## InB4Sb5 (space group Cm, No. 8)
PET-OMat-S (machine-learned potential) results
volume: 21 Å³ per atom

## α-PbO2-type SnO2 (space group Pbcn, No. 60), +2% biaxial strain parallel to (010)
PBEsol results
lowest optical phonon at the zone centre (negative if imaginary): 131.6 cm⁻¹

## YScGaN3 (space group P3m1, No. 156)
LDA results
remark: doubtful: it includes the strain energy of another functional's geometry
formation energy: -1.5 eV per atom

## SnGe (space group P63mc), +2.4% uniaxial strain along [0001], other dimensions held
MACE-MPA-0 (machine-learned potential) results
lowest optical phonon at the zone centre (negative if imaginary): 45.91 cm⁻¹

## SiGe (space group R3m, No. 160)
GFN1-xTB (tight binding) results
lowest optical phonon at the zone centre (negative if imaginary): 70.41 cm⁻¹

## CsW2N6 (space group Fd-3m, No. 227)
r²SCAN results
density of states within about 0.4 eV of the Fermi level: 0.985 states/eV per atom

## WReTe4 (space group P-6m2, No. 187), under an applied pressure of 1.5 GPa
LDA results
volume: 23 Å³ per atom

## SrSc2TiO6 (space group R32)
PBEsol results
density: 4.283 g/cm³
mean distance to the nearest neighbour: 1.961 Å
lattice constant a: 5.541 Å
lattice constant c: 14.06 Å
mean distance from the Sc site to its 6 nearest neighbours: 2.110 Å

## HfMo2 (space group Fd-3m, No. 227)
PBEsol results
density of states within about 0.2 eV of the Fermi level: 0.518 states/eV per atom

## InAl2As2Sb (space group Imm2, No. 44), -2% axial strain in the [001] direction
PBEsol results
computed band gap: 0.5 eV

## TiFeO2F2 (space group C2/c, No. 15)
r²SCAN results
largest spin moment on one atom: 3.650 μB

## TiNbN2 (space group P4/mmm, No. 123), +2% axial strain in the [100] direction
MACE-MPA-0 (machine-learned potential) results
energy relative to the unstrained cell: 2.807 meV/atom
uniaxial stress, positive in tension: 4.353 GPa

## HfTi2CN2 (space group P3m1), on the lattice of HfZr2CN2
PW91 results
density of states within about 0.2 eV of the Fermi level: 0.445 states/eV per atom

## Y3Sc2GaN6 (space group P3m1, No. 156)
PBE results
remark: doubtful: it includes the strain energy of another functional's geometry
formation energy: -1.5 eV per atom

## Cs2GdAgCl6 (space group Fm-3m, No. 225)
PBE+U results
volume: 32 Å³ per atom

## hexagonal Li3P (space group P6_3/mmc, No. 194), +3% biaxial strain parallel to (0001)
r²SCAN results
computed band gap: 1.2 eV

## ZrTi2N3 (space group Immm, No. 71), -2% axial strain in the [010] direction
PBE results
lattice constant a: 3.107 Å
lattice constant b: 4.309 Å
lattice constant c: 9.330 Å
density: 6.088 g/cm³
mean distance to the nearest neighbour: 2.132 Å
shortest distance from Ti to its first shell of neighbours: 2.120 Å

## Hf2Zr4CB5 (space group P3m1, No. 156)
PBEsol results
volume: 14 Å³ per atom

## CaBi3 (space group Pm-3m, No. 221)
PBEsol results
Drude plasma energy (mean over directions): 6.783 eV
resistivity times mean free path, ρλ (mean over directions): 12.19 10⁻¹⁶ Ω m²

## Sn3GeSi2N8 (space group Pm, No. 6), -2.4% biaxial strain parallel to (001)
PBEsol results
electron effective mass: 0.25 electron masses

## cubic Sr2CaWO6
PBEsol results
volume: 14 Å³ per atom
lab value: Sr2CaWO6 (P21/c): volume 13.84 Å³/atom (293 K, diffraction)

## MgZnAs2O7 (space group C2/m, No. 12), ordered C2 structure with 67% unlike-atom pairs
PBE+D4 results
hole mass (harmonic mean over directions): 2.676 m_e

## AuTlAsCl (space group P3m1, No. 156), under an applied pressure of 4 GPa
rev-vdW-DF2 results
volume: 27 Å³ per atom

## chalcopyrite CuAlS2, +1% axial strain in the [100] direction
SevenNet-l3i5 (machine-learned potential) results
energy relative to the unstrained cell: 0.315 meV/atom
uniaxial stress, positive in tension: 0.544 GPa

## SrScB4C4 (space group P4/m, No. 83), -2% axial strain in the [110] direction
PBEsol results
density of states within about 0.2 eV of the Fermi level: 0.119 states/eV per atom
energy relative to the unstrained cell: 5.575 meV/atom
uniaxial stress, positive in tension: -8.743 GPa

## ZrVMoSi6 (space group P2, No. 3), +0.8% biaxial strain parallel to (001)
PBEsol results
lattice constant a: 4.737 Å
lattice constant b: 6.550 Å
lattice constant c: 4.714 Å
density: 5.302 g/cm³
mean distance to the nearest neighbour: 2.535 Å
shortest distance from Mo to its first shell of neighbours: 2.545 Å

## Si2GeSn (space group R3m), +3% biaxial strain in the (10-10) plane
PET-MAD-S 1.6 (machine-learned potential) results
energy relative to the unstrained cell: 18.71 meV/atom
mean in-plane stress, positive in tension: 3.906 GPa

## NiCu7In4 (space group P-3m1), at 8 GPa
r²SCAN results
lattice constant a: 4.239 Å
lattice constant c: 10.63 Å
density: 9.669 g/cm³
mean distance to the nearest neighbour: 2.579 Å
shortest distance from Cu to its first shell of neighbours: 2.551 Å
longest distance from Cu to its first shell of neighbours: 3.029 Å

## Zn3Te2S (space group Cmc21)
PBEsol+D3(BJ) results
remark: doubtful: it includes the strain energy of another functional's geometry
formation energy: -0.5 eV per atom

## AuAg3 (space group P-6m2, No. 187)
PBEsol results
density: 12.85 g/cm³
mean distance to the nearest neighbour: 2.857 Å
lattice constant a: 2.857 Å
lattice constant c: 9.513 Å
mean distance from the Ag site to its 12 nearest neighbours: 2.873 Å

## SnSiO4 (space group P2, No. 3)
SevenNet-l3i5 (machine-learned potential) results
bulk modulus: 23 GPa

## Sc2TaSbN4 (space group P-6m2, No. 187)
PBEsol results
remark: doubtful: it includes the strain energy of another functional's geometry
formation energy: -1.4 eV per atom